Formula & Symmetry & System & experimental value & Theory & Remark & Computed bandgap [eV] \\
\hline
BeGeN$_{2}$ & - & film, in (110) orientation,, about 7 Å thick (on the ordered crystal's own axes), with Ca for the outermost Be & - & HISS+SOC & - & 2.53 \\
CsIF$_{6}$(11$\bar{2}$0) & R$\bar{3}$ & 8.1 Å film & - & HLE16 & - & 4.60 \\
Cd$_{4}$Zn$_{3}$HgSe$_{4}$Te$_{4}$ & Cm & - & - & HSE & - & 0.65 \\
InAlAsSb(11$\bar{2}$0) & P3m1 & 4.3 Å film & - & HLE16 & - & 2.20 \\
KAgF3 & Pnma & (100) surface, 9.2 Å film & - & HISS & - & 0.00 \\
V$_{3}$C (vanadium carbide) & Pnma & (010) slab, 13.1 Å film & - & HSE & - & 0.00 \\
PdGeSe$_{4}$ & P2/m & isolated sheet, 1 layer & - & HSE12s & - & 0.96 \\
In$_{2}$GeTe & I$\bar{4}$2d & - & - & DFT-LDA & - & 0.00 \\
TiWO5 & Cm & (010) surface, 9.4 Å film & - & GGA-PBEsol & - & 0.95 \\
Pt$_{2}$AgTe$_{3}$ (platinum silver telluride) & P$\bar{3}$m1 & (0001) slab, 10.3 Å film & - & HSE & doubtful & 0.31 \\
Sb$_{2}$Te$_{3}$ & P$\bar{3}$m1 & - & Sb2Te3 (tetradymite, R-3m): band gap 0.3 eV (298 K) & mBEEF & - & 0.35 \\
Ge & P43212 & (100) surface, 5.9 Å film, hydrogen-capped & - & GGA-PBEsol & - & 1.25 \\
CaMg$_{2}$AsSb(11$\bar{2}$0) & P3m1 & 9.0 Å film & - & HSE & - & 1.74 \\
Ta$_{3}$Nb$_{5}$N$_{12}$ (tantalum niobium nitride) & Pm & - & - & GAM & - & 0.00 \\
intermetallic TiPt$_{2}$Zn$_{2}$(001) & C2/m & 8.8 Å film & - & BEEF-vdW & - & 0.00 \\
Zn$_{2}$NBr(100) & Pna2$_{1}$ & 12.4 Å film & bulk Zn2NBr (Pna21): band gap 3.28 eV & HSE & - & 2.75 \\